InO6Y3 (#206) was studied in G0W0 with the Bethe-Salpeter equation (from r²SCAN), where its computed G0W0+BSE optical gap equals 4.16 eV, its lowest direct exciton energy (G0W0+BSE) equals 4.24 eV and its computed E_b of the optical-gap exciton equals 0.33 eV. Experiment gives Y1.5In0.5O3 (alloy, Ia-3) a band gap of 4.7 eV (film, UV-vis transmission).